Task: estimate the DFT-LDA result for Cu3Au-type VIr₃.
Answer: calculated band-gap energy 0.00 eV

Q: What does rigid-ion Morse (force field) give for Ba2TiSnO6 in P4/mmm (-0.5% biaxial strain in the (001) plane)?
A: The volume is 13.4 A^3/atom.

Task: estimate the GFN1-xTB (tight binding) result for Ga₅NP₄ in R3m, rhombohedral (remark: without LO-TO splitting).
Answer: ω_max(Γ) 432 cm⁻¹

Q: What does HSE06@PBE give for Tl₂As₂SnS₆ in P-3, trigonal?
A: The calculated lowest direct band-gap energy E_dir is 1.752 eV.
In experiments on it, the band gap is 1.68 eV (powder, diffuse reflectance).

Q: What does revPBE give for Hf₃Al₃C₅ in P6₃/mmc, hexagonal?
A: The N(E) within ~0.4 eV of EF is 0.083 states/eV per atom.

Q: What does MACE-MPA-0 (machine-learned potential) give for KSe3Cl in R3m?
A: The wavenumber of the lowest-lying optical phonon at the Brillouin zone centre (negative if imaginary) is -37.36 cm⁻¹.

Q: What does DFT (PBE) give for Li₅Ta₄O₈ in F-43m, cubic?
A: The heat of formation is -1.95 eV per atom.

Q: What does r2SCAN+rVV10 give for Hf₃VSi₈ in C222, orthorhombic?
A: The N(E) within ~0.4 eV of EF is 0.256 states/eV per atom.

Q: What does vdW-DF-C09 give for VO₂ in I4₁/amd, tetragonal?
A: The calculated band-gap energy is 0.00 eV.
Experimentally, VO2 (phase not stated) has a band gap of 0.6 eV (insulating phase).

Task: estimate the DFT (PBE) result for RuV3O6 in R3m (remark: doubtful).
Answer: N(E) within ~0.2 eV of EF 0.613 states/eV per atom

Task: estimate the DFT (PBEsol) result for Sn₂GeSiO₈ in P2/m, monoclinic ((001) plane strained biaxially by -3%, remaining dimensions unchanged).
Answer: strain-induced change in total energy 33.17 meV/atom and avg. in-plane stress (+ = tension) -16.99 GPa

Q: What does DFT (PBEsol) give for Ga3AlP4 in Pmm2 (+1.12% shear strain between [100] and [010])?
A: The wavenumber of the lowest-lying optical phonon at the Brillouin zone centre (negative if imaginary) is 90.03 cm⁻¹, the mean high-frequency relative permittivity is 10.04 and the directionally averaged long-wavelength refractive index is 3.168.

Task: estimate the DFT-LDA result for Na₂MnGeS₄ in I-42m, tetragonal ((110) plane strained biaxially by -1.2%).
Answer: largest single-site spin moment (m_max) 4.541 μB

Task: estimate the r2SCAN meta-GGA result for RuCu₃ in R-3m, rhombohedral.
Answer: N(E) within ~0.2 eV of EF 0.707 states/eV per atom and average Fermi velocity 4.634 10⁵ m/s

Q: What does CHGNet 0.3.0 (machine-learned potential) give for InGaTe2 in I4/mcm (+2.4% biaxial strain in the (001) plane)?
A: The strain-induced change in total energy is 1.416 meV/atom and the avg. in-plane stress (+ = tension) is 0.297 GPa.

Q: What does DFT-LDA give for cubic Cs3AlF6 in Fm-3m?
A: The mean high-frequency relative permittivity is 2.339, the directionally averaged long-wavelength refractive index is 1.530 and the optical anisotropy Δn (ne − no) is 0.000.

Q: What does DFT (PBEsol) give for bütschliite K₂CaC₂O₆ (uniaxially strained by +1.5% along [1-100])?
A: The conduction-band effective mass is 1.09 m₀.

Q: What does PBE0@PBE give for InAl2N3 in Cc (+1.5% biaxial strain in the (010) plane)?
A: The calculated band-gap energy is 3.79 eV.

Q: What does GFN1-xTB (tight binding) give for a sheet of Mo3S5Te?
A: The calculated band-gap energy is 1.31 eV.

Task: estimate the DFT (PBEsol) result for a sheet of ZrS2.
Answer: electron affinity (EA) 5.34 eV

Q: What does SevenNet-l3i5 (machine-learned potential) give for NiAg in R-3m, rhombohedral (uniaxially strained by +1% along [0001])?
A: The strain-induced change in total energy is 0.726 meV/atom and the uniaxial normal stress (compression negative) is 1.571 GPa.

Q: What does PET-OMAD-S (machine-learned potential) give for HfZr4CN4 in R-3m (+3% uniaxial strain along [0001])?
A: The strain-induced change in total energy is 9.301 meV/atom and the uniaxial normal stress (compression negative) is 8.233 GPa.

Task: estimate the DFT (PBEsol) result for Y₂PCl₃ in P4/mmm, tetragonal ((100) plane strained biaxially by -3%).
Answer: volume 24.6 A^3/atom

Task: estimate the DFT (PBEsol) result for Ag₂H₂OSe in Pm, monoclinic (under +3% shear between [010] and [100]).
Answer: strain-induced change in total energy 0.149 meV/atom and τ 0.119 GPa